Computed values

1. In2CrTe6 (No. 1): r²SCAN+rVV10 (remark: the magnetic order is undecided) largest atom-resolved magnetic moment 3.19 μB, saturation magnetic polarisation Js 0.00 T, energy advantage of parallel spin alignment over the best alternative arrangement 0.0 meV per magnetic atom
2. spinel cobalt(II) orthosilicate: r²SCAN+U (remark: the magnetic order is undecided) largest atom-resolved magnetic moment 2.62 μB, saturation magnetic polarisation Js 1.03 T, energy advantage of parallel spin alignment over the best alternative arrangement 0.0 meV per magnetic atom [observed: Co2SiO4 (Pnma): ordered moment 3.9 μB (for Co, 4.2 K, Co1 (4a) site, neutron diffraction)]
3. Ti6Mn6Co3Ga2Si (P-3m1): DFT (r2SCAN) largest atom-resolved magnetic moment 2.49 μB, saturation magnetic polarisation Js 0.24 T, magnitude of the spin polarization at the Fermi level 1 %
4. Sr4CoFeN4 (P4/mmm): DFT (r2SCAN) largest atom-resolved magnetic moment 2.04 μB, saturation magnetic polarisation Js 0.00 T, magnitude of the spin polarization at the Fermi level 0.00 %, energy advantage of parallel spin alignment over the best alternative arrangement -14 meV per magnetic atom
5. LaTi4Pd2 (No. 129): DFT (r2SCAN) (remark: the magnetic order is undecided) largest atom-resolved magnetic moment 0.17 μB, saturation magnetic polarisation Js 0.00 T, magnitude of the spin polarization at the Fermi level 0.00 %, energy advantage of parallel spin alignment over the best alternative arrangement -1.5 meV per magnetic atom
6. Cr2GaGe (No. 129): DFT (r2SCAN) (remark: the magnetic order is undecided) largest atom-resolved magnetic moment 2.68 μB, saturation magnetic polarisation Js 0.51 T, magnitude of the spin polarization at the Fermi level 27 %
7. Sr3VO5 (No. 130): hybrid DFT (HSE06) (remark: the magnetic order is undecided) largest atom-resolved magnetic moment 0.72 μB, saturation magnetic polarisation Js 0.08 T, energy advantage of parallel spin alignment over the best alternative arrangement 0.0 meV per magnetic atom
8. NbCo2As3 (C2/m): r²SCAN+rVV10 (remark: the magnetic order is undecided) largest atom-resolved magnetic moment 1.19 μB
9. CaPd5C3 (No. 1): DFT (r2SCAN) (remark: the magnetic order is undecided) largest atom-resolved magnetic moment 0.18 μB, saturation magnetic polarisation Js 0.02 T, magnitude of the spin polarization at the Fermi level 9 %, energy advantage of parallel spin alignment over the best alternative arrangement 0.0 meV per magnetic atom
10. CuCo2FeO5 (No. 4): r²SCAN+U (remark: the magnetic order is undecided) largest atom-resolved magnetic moment 3.95 μB, saturation magnetic polarisation Js 0.29 T, energy advantage of parallel spin alignment over the best alternative arrangement -83 meV per magnetic atom
11. Ca2FeNbO6 (No. 1): DFT (r2SCAN) largest atom-resolved magnetic moment 3.84 μB, saturation magnetic polarisation Js 0.00 T, energy advantage of parallel spin alignment over the best alternative arrangement -173 meV per magnetic atom
12. NbV2Ga (No. 225): DFT (r2SCAN) largest atom-resolved magnetic moment 2.07 μB, saturation magnetic polarisation Js 0.00 T, energy advantage of parallel spin alignment over the best alternative arrangement -336 meV per magnetic atom
13. HfFeZn2 (No. 166): DFT (r2SCAN) (remark: the magnetic order is undecided) largest atom-resolved magnetic moment 2.69 μB, saturation magnetic polarisation Js 0.07 T, magnitude of the spin polarization at the Fermi level 3 %
14. Co3Ga (No. 225): DFT (r2SCAN) largest atom-resolved magnetic moment 2.12 μB, saturation magnetic polarisation Js 1.28 T, magnitude of the spin polarization at the Fermi level 61 %, energy advantage of parallel spin alignment over the best alternative arrangement 74 meV per magnetic atom
15. MnNiSi2 (No. 4): DFT (r2SCAN) largest atom-resolved magnetic moment 1.69 μB, saturation magnetic polarisation Js 0.00 T, magnitude of the spin polarization at the Fermi level 0.00 %, energy advantage of parallel spin alignment over the best alternative arrangement -29 meV per magnetic atom
16. K3PbTi2(CN2)6 (No. 146): DFT (r2SCAN) (remark: the magnetic order is undecided) largest atom-resolved magnetic moment 0.39 μB, saturation magnetic polarisation Js 0.03 T, magnitude of the spin polarization at the Fermi level 100 %, energy advantage of parallel spin alignment over the best alternative arrangement 9 meV per magnetic atom
17. copper(II) molybdate (No. 63): DFT (r2SCAN) largest atom-resolved magnetic moment 0.70 μB, saturation magnetic polarisation Js 0.00 T, energy advantage of parallel spin alignment over the best alternative arrangement -4 meV per magnetic atom
18. hexagonal MnScO3: r²SCAN+U largest atom-resolved magnetic moment 3.24 μB, saturation magnetic polarisation Js 0.28 T, energy advantage of parallel spin alignment over the best alternative arrangement -61 meV per magnetic atom [observed: ordered moment 4 μB (hexagonal, for Mn, 4.2 K, approximate)]
19. Au2RuMoO6 (No. 2): DFT (r2SCAN) largest atom-resolved magnetic moment 1.10 μB, saturation magnetic polarisation Js 0.00 T, magnitude of the spin polarization at the Fermi level 0.00 %
20. monoclinic titanium(II) oxide (No. 12): r²SCAN+U largest atom-resolved magnetic moment 0.74 μB, saturation magnetic polarisation Js 0.00 T
21. Cr2SnTe5 (No. 143): r²SCAN+rVV10 (remark: the magnetic order is undecided) largest atom-resolved magnetic moment 3.18 μB, saturation magnetic polarisation Js 0.28 T, magnitude of the spin polarization at the Fermi level 23 %, energy advantage of parallel spin alignment over the best alternative arrangement 0.0 meV per magnetic atom
22. Ti3Mn2FeN (F-43m): DFT (r2SCAN) (remark: the magnetic order is undecided) largest atom-resolved magnetic moment 2.66 μB, saturation magnetic polarisation Js 0.00 T, magnitude of the spin polarization at the Fermi level 0.00 %, energy advantage of parallel spin alignment over the best alternative arrangement -11 meV per magnetic atom
23. V2MoO7 (P21): r²SCAN+U+rVV10 (remark: the magnetic order is undecided) largest atom-resolved magnetic moment 0.85 μB, saturation magnetic polarisation Js 0.11 T, energy advantage of parallel spin alignment over the best alternative arrangement 0.0 meV per magnetic atom
24. Ba3Mn4Hg2As4 (No. 139): DFT (r2SCAN) largest atom-resolved magnetic moment 3.94 μB, saturation magnetic polarisation Js 0.00 T, magnitude of the spin polarization at the Fermi level 0.00 %, energy advantage of parallel spin alignment over the best alternative arrangement -365 meV per magnetic atom
25. YAgTa2Te6 (No. 2): r²SCAN+rVV10 largest atom-resolved magnetic moment 0.23 μB, saturation magnetic polarisation Js 0.00 T, magnitude of the spin polarization at the Fermi level 0.00 %
26. ZnCrTiSe3S (No. 63): r²SCAN+rVV10 largest atom-resolved magnetic moment 2.90 μB, saturation magnetic polarisation Js 0.29 T, energy advantage of parallel spin alignment over the best alternative arrangement 3 meV per magnetic atom
27. Ca2TaVO6 (No. 14): DFT (r2SCAN) largest atom-resolved magnetic moment 1.45 μB, saturation magnetic polarisation Js 0.00 T, energy advantage of parallel spin alignment over the best alternative arrangement -3 meV per magnetic atom
28. CoF2 (Pbcn): r²SCAN+rVV10 largest atom-resolved magnetic moment 2.60 μB, saturation magnetic polarisation Js 0.00 T, energy advantage of parallel spin alignment over the best alternative arrangement -21 meV per magnetic atom [observed: CoF2 (rutile, P42/mnm): ordered moment 2.57 μB (powder, for Co, neutron diffraction)]
29. MnFe2Pd (No. 194): DFT (r2SCAN) largest atom-resolved magnetic moment 3.66 μB, saturation magnetic polarisation Js 0.00 T, magnitude of the spin polarization at the Fermi level 0.00 %, energy advantage of parallel spin alignment over the best alternative arrangement -15 meV per magnetic atom
30. NbFe4Al8 (I4/mmm): DFT (r2SCAN) (remark: the magnetic order is undecided) largest atom-resolved magnetic moment 1.87 μB, saturation magnetic polarisation Js 0.42 T, magnitude of the spin polarization at the Fermi level 9 %, energy advantage of parallel spin alignment over the best alternative arrangement 5.4 meV per magnetic atom
31. Gd2TaO5 (No. 62): DFT (r2SCAN) largest atom-resolved magnetic moment 6.86 μB, saturation magnetic polarisation Js 0.00 T, energy advantage of parallel spin alignment over the best alternative arrangement -6 meV per magnetic atom
32. MnFe2Pt (No. 123): DFT (r2SCAN) largest atom-resolved magnetic moment 3.80 μB, saturation magnetic polarisation Js 2.16 T, magnitude of the spin polarization at the Fermi level 39 %, energy advantage of parallel spin alignment over the best alternative arrangement 5 meV per magnetic atom